DFT results

Crystal & Symmetry & Method & Result & expt. \\
\hline
rhombohedral magnesium cadmium tin oxide MgCdSn$_2$O$_6$ & R3, no. 146 & a calculation of effective masses (r2SCAN on HSE06's structure, without spin-orbit coupling) & hole mass in the lightest direction 2.32 mₑ; hole mass in the heaviest direction 4.05 mₑ; holes' distance to the next band at their edge 0.23 eV; electrons' least distance to the next band, among the states near their edge 3.71 eV; holes' least distance to the next band, among the states near their edge 0.00 eV & - \\
orthorhombic barium titanium sulfide Ba$_2$TiS$_4$ & Pnma, no. 62 & HSE & computed least direct gap 2.95 eV & - \\
BiTiF6 & C2/m & the learned potential PET-MAD, at its own relaxed structure and not DFT's & volume, as a learned potential alone relaxes it 15.02 Å³ per atom; formation energy, as a learned potential alone relaxes it -3.066 eV per atom; energy above rivals, as a learned potential alone relaxes it 79 meV per atom & - \\
tetragonal potassium aluminum sulfide KAlS$_2$ & I4/mcm, no. 140 & time-dependent LDA & main peak of electron energy loss by TDDFT 17.7 eV & - \\
monoclinic SeO$_2$ & Cc, no. 9 & r²SCAN & volume 15.8 Å³/atom & SeO2 (P42/mbc): volume 14.58 Å³/atom (139 K, diffraction) \\
cubic bismuth antimonide BiSb & Fm$\bar{3}$m, no. 225 & r2SCAN+rVV10 & density 8.70 g/cm³; energy above competing phases 53 meV/atom; cohesive energy 2.63 eV/atom; states at Fermi level 0.30 per eV per atom & BiSb (R-3m): density 8.392 g/cm³ (284.15 K, specific gravity of Bi-Sb alloy) \\
V2MoP & P42/mmc & r²SCAN & density 7.36 g/cm³; energy above competing phases 92 meV/atom; cohesive energy 5.15 eV/atom; states at Fermi level 0.52 per eV per atom & - \\
tetragonal lithium scandium fluoride LiScF$_4$ & I4/mcm, no. 140 & HSE & computed band gap 8.45 eV & - \\